First-principles data

DFT (PBE) predicts that FeSbS (Fdd2) (no spin) has a mean atomic volume of 17 Å³ per atom. Measurements on FeSbS (P21/c) find a volume of 16.59 Å³/atom (diffraction).
hybrid DFT (HSE06) gives CuYK2Se3 (P21/m, No. 11) a mean atomic volume of 29 Å³ per atom.
DFT (PBE) predicts that GdB6 (Pm-3m, No. 221) has a shear modulus G of 97 GPa and a modulus of elasticity of 244 GPa. Measurements on it find a Young's modulus of 209 GPa (polycrystal, 96.7% dense).
r2SCAN+rVV10 gives full-Heusler BiAuSr2 a density ρ of 7.80 g/cm³, an energy relative to competing phases of 39 meV/atom and a cohesive energy of 3.53 eV/atom.
r2SCAN+U gives Pt3MgO6 (Cmmm, No. 65) a density ρ of 10.46 g/cm³.
PET-OMat corrected by PBEsol, by classical dynamics at 300 K gives InPrN2 (Pna21, No. 33) (temperature: 1200) a coefficient of linear thermal expansion (CLTE) at room temperature from MD simulations using a DFT-corrected machine-learning potential of 5.9 ppm/K.
DFT (r2SCAN) gives FeRh2Zn (P4/mmm) a mean atomic volume of 13 Å³ per atom.
DFT (r2SCAN) predicts that Lu2YCo6 (R-3m) (no spin) has an enthalpy of formation of 0.0 eV/atom.
r2SCAN+rVV10 predicts that BiBO3 (P63mc, No. 186) has a density ρ of 7.20 g/cm³, an energy relative to competing phases of 68 meV/atom and a cohesive energy of 5.42 eV/atom.
r2SCAN+U predicts that Tc2Ni2Ba3O12 (R3m, No. 160) has an enthalpy of formation of -2.1 eV/atom.
DFT (r2SCAN) predicts that Sn5Co6Y3 (Immm, No. 71) has a density ρ of 7.57 g/cm³, an energy relative to competing phases of 153 meV/atom, a cohesive energy of 4.32 eV/atom and a density of states at the Fermi energy of 0.48 per eV per atom.
r2SCAN+rVV10 gives Mn2TeO6 (P312, No. 149) a density ρ of 5.63 g/cm³, an energy relative to competing phases of 53 meV/atom and a cohesive energy of 4.65 eV/atom. In the lab, Mn2TeO6 (trirutile, P42/mnm) shows a density of 5.69 g/cm³ (powder, 293 K, pycnometry).
HSEsol gives Be3Na2RbSb3 (P-62m, No. 189) a computed band gap of 1.0 eV.
DFT (r2SCAN) gives TiAuGa (P63/mmc) a maximum magnetic moment on an individual atom of 0.82 Bohr magnetons, a saturation magnetization of 0.00 T, a magnitude of the spin polarization at the Fermi level of 0.0 % and an energy of the lowest non-ferromagnetic order relative to the ferromagnetic state of -11 meV per magnetic atom.
DFT (r2SCAN) gives EuBa2SbO6 (R-3, No. 148) a density ρ of 6.95 g/cm³, an energy relative to competing phases of -97 meV/atom and a cohesive energy of 5.33 eV/atom. Experiment gives EuBa2SbO6 (Fm-3m) a density of 6.996 g/cm³.
DFT (r2SCAN) gives CoFeSeS3 (Pm) (no spin) a density ρ of 5.52 g/cm³, a cohesive energy of 3.82 eV/atom and a density of states at the Fermi energy of 0.702 per eV per atom.
DFT (PBEsol) gives Li13Sb3Te2 (C2/m) a net magnetic moment μ of 0.0 μB per atom.
DFT (r2SCAN) gives Ti2B2C (R-3m, No. 166) an enthalpy of formation of -1.1 eV/atom.
r2SCAN0 gives MgZrF6 (P312) a net magnetic moment μ of 0.0 μB per atom.
DFT (r2SCAN) predicts that Al3Ni5 (R-3m, No. 166) has a shear modulus G of 48 GPa and a modulus of elasticity of 133 GPa. In experiments on Al3Ni5 (Cmmm), the Young's modulus is 196 GPa.
hybrid DFT (HSE06) gives Sn2CsI6 (Fd-3m, No. 227) a computed band gap of 0.0 eV.
DFT (r2SCAN) gives NiScSi (Imm2, No. 44) a net magnetic moment μ of 0.0 μB per atom.
r2SCAN+U predicts that WVLiCl6 (R3, No. 146) has an enthalpy of formation of -1.4 eV/atom.
DFT (r2SCAN) predicts that PtSr2H6 (Cmce, No. 64) has a net magnetic moment μ of 0.0 μB per atom.
r2SCAN+rVV10 predicts that Mg4KAs3 (R-3m, No. 166) has a net magnetic moment μ of 0.0 μB per atom.
DFT (PBEsol) predicts that K2P4O11 (C2) has a computed band gap of 5.2 eV.
r2SCAN+U predicts that CoCs3F6 (C2/m, No. 12) (remark: the magnetic order is undecided) has a saturation magnetization of 0.22 T and an energy of the lowest non-ferromagnetic order relative to the ferromagnetic state of 0.0 meV per magnetic atom.
AFQMC on cohesion (with the RPA's size correction) predicts that AlN (Fm-3m) has a cohesive energy from auxiliary-field quantum Monte Carlo of 5.66 eV/atom and a ratio of the correlation contribution to the total cohesive energy of 38 %. As measured, AlN (P63mc) has a cohesive energy of 5.76 eV per atom (heats of formation).
r2SCAN+rVV10 predicts that orthorhombic I (Cmce) has an enthalpy of formation of 0.0 eV/atom.
Slack's formula on r2SCAN+rVV10's elastic constants predicts that ZrScTlS6 (C2/m, No. 12) has a lattice thermal conductivity at room temperature from the Slack model of 2.3 W m⁻¹ K⁻¹.
DFT (r2SCAN) gives SrPS3 (P21/c, No. 14) a net magnetic moment μ of 0.0 μB per atom.
DFT (r2SCAN) predicts that ReLi2O3 (C2/m, No. 12) has a density ρ of 7.99 g/cm³, an energy relative to competing phases of 20 meV/atom and a cohesive energy of 5.15 eV/atom.